Computed values

When a neutral S_W center in ordered W0.5Mo0.5SSe [P3m1] (supercell size: 24 atoms) is calculated with optB86b-vdW (remark: doubtful: the moment doesn't fit the electron count, so bands are partly filled on this k-mesh), the theoretical largest energy gap near the Fermi level is 0.358 eV and the theoretical occupied-unoccupied gap is 0.000 eV. Experiment gives W0.5Mo0.5SSe (alloy, P63/mmc) an optical gap of 1.74 eV (nanostructure, UV-Vis absorbance).

We ran DFT (LDA) on a neutral v_Ta center in WTaS4 [P-6m2] (24-atom supercell, referenced to the pure elements) (remark: doubtful: it includes the strain energy of another functional's geometry) and found that its energy of formation is 5.80 eV.

We ran MACE-MPA-0 (machine-learned potential) on RuCoNi [P21/m] and found that its lowest q = 0 optical phonon frequency ν_opt (minus sign if imaginary) is 100.3 cm-1.

When Ga6P3As2Sb [P3m1] is calculated with SevenNet-0 (machine-learned potential), the heat of formation is -0.32 eV atom⁻¹.

When the (110) facet of MnFePdNi [P4mm] (3.8 Å slab) is calculated with optB88-vdW, the electron work function is 4.52 eV.

When the (110) facet of PbBi [P4/mmm] (12.2 Å slab) is calculated with DFT-PBE, the theoretical VBM–CBM gap is 0.00 eV.

When an Al_Zn center (site 1 of 3) in Cd3Zn3S5Te [P3m1] (substituted fraction x = 1/9) is calculated with DFT-PBE (remark: doubtful: the moment doesn't fit the electron count, so bands are partly filled on this k-mesh), the total magnetization of the cell is 0.552 μB and the largest on-site spin moment is 0.026 μB.

We ran DFT-PBEsol on the (010) facet of TiPtCuAl3 [Amm2] (5.5 Å slab) and found that its electronic DOS in a window of about ±0.2 eV centered on the Fermi energy is 0.621 states/eV per atom.

We ran PBE+D3 on the (11-20) surface of pilsenite (Bi4Te3) [R-3m] (8.9 Å film) and found that its E_vac − E_VBM is 4.06 eV.

When a Sr_Al center in aluminum nitride [Fm-3m] (substituted fraction x = 1/27) is calculated with DFT-PBEsol (remark: doubtful), the total magnetization of the cell is 0.355 μB and the largest on-site spin moment is 0.020 μB.

When rutile MgF2 [P42/mnm] (under -1.6% of biaxial strain in the (001) plane) is calculated with HSE06@PBE, the theoretical largest energy gap near the Fermi level is 9.213 eV and the theoretical occupied-unoccupied gap is 9.213 eV. In experiments on unstrained MgF2 (P42/mnm), the band gap is 12.2 eV.

When the (001) facet of FeTi2S4 [C2/m] (15.0 Å slab) is calculated with DFT-PBE (remark: doubtful), the specific surface energy is 1.46 J/m².

When a sheet of Mo3NbV2S12 is calculated with PET-OMAD-S (machine-learned potential), the heat of formation is -1.00 eV atom⁻¹.

When Mg4Sn2SiGeN8 [P1] is calculated with DFT-PBEsol, the theoretical VBM–CBM gap is 2.04 eV.

We ran DFT-PBEsol on the (010) facet of BaPSe3 [P21/c] (12.2 Å slab) and found that its theoretical VBM–CBM gap is 0.00 eV.

When the (11-20) surface of Cd2HgSeTe2 [P3m1] (4.5 Å film) is calculated with DFT-PBEsol, the E_vac − E_VBM is 5.34 eV.

We ran DFT-r2SCAN on the (100) surface of NiAl [C2/m] (5.3 Å film) and found that its electron work function is 4.52 eV. Measurements on NiAl (Pm-3m) find a work function of 4.8 eV (single crystal, (110) face).

When a neutral v_Al center (next to 3 As and 1 P) in ordered AlP0.5As0.5 [R3m] (biaxially strained by +1% in the (0001) plane ({111} in cubic notation), cell of 64 atoms, elemental reference states) is calculated with SevenNet-0 (machine-learned potential), the energy of formation is 2.64 eV.

We ran SevenNet-l3i5 (machine-learned potential) on the (100) facet of monoclinic cobalt monogermanide (11.4 Å slab) and found that its specific surface energy is 1.60 J/m².

We ran DFT (LDA) on a neutral Cu interstitial in rhombohedral GeSe [R3m] (32-atom cell, Se-rich) (remark: doubtful: it includes the strain energy of another functional's geometry) and found that its energy of formation is 1.31 eV.

When a Ga_W center (site 2 of 4) in ordered WSe1.25Te0.75 [P3m1] (substituted fraction x = 1/12) is calculated with PBE+D3(BJ), the cell length a is 3.375 Å, the unit cell dimension c is 26.34 Å, the mean dopant–neighbour distance over the 6 closest atoms is 2.740 Å and the relative change in volume per atom is 0.992 %.

When the (11-20) surface of GeSi3C3Sn [R3m] (8.4 Å film) is calculated with DFT-r2SCAN, the E_vac − E_VBM is 4.60 eV.

When the (100) facet of TiW3 [C2/m] (8.9 Å slab) is calculated with DFT-r2SCAN, the electron work function is 4.84 eV.

We ran DFT-PBEsol on the (0001) facet of CoNi3 [P63/mmc] (8.0 Å slab) and found that its electronic DOS in a window of about ±0.2 eV centered on the Fermi energy is 1.413 states/eV per atom, its electron spin polarization in an energy window around E_F is -76.89 % and its largest on-site spin moment is 1.814 μB.

We ran HSE06@PBE on the (100) facet of matlockite-type lanthanum oxychloride (8.3 Å slab) and found that its theoretical lowest direct bandgap is 6.253 eV.

We ran PET-OMat-S+D3(BJ) (machine-learned potential) on a sheet of InGaSeTe [R3m] (2 layers) and found that its energy of cleavage is 0.32 J/m².

When a S_I center (8-fold site) in Li4PbSe2I2 [P4/mmm] (12.5% S doping) is calculated with DFT-PBE, the cell length a is 4.696 Å, the unit cell dimension c is 11.12 Å, the mean dopant–neighbour distance over the 8 closest atoms is 2.598 Å and the relative change in volume per atom is -4.192 %.

We ran DFT (LDA) on Ag4WO4 [I4/mmm] and found that its electron effective mass m* is 0.24 m0.

When the (001) facet of CoNiGeSi [P21/m] (11.7 Å slab) is calculated with PET-OMat-S (machine-learned potential), the specific surface energy is 1.42 J/m².

We ran DFT-r2SCAN on ordered Al0.5Ga0.5P [Cm] and found that its heat of formation is -0.40 eV atom⁻¹.

When ordered Ta0.75Nb0.25Cr2 [P3m1] is calculated with optB88-vdW, the electronic DOS in a window of about ±0.4 eV centered on the Fermi energy is 1.019 states/eV per atom.

When the (100) facet of HfPtSi2 [Pmn21] (6.2 Å slab) is calculated with AM05, the electron work function is 4.25 eV.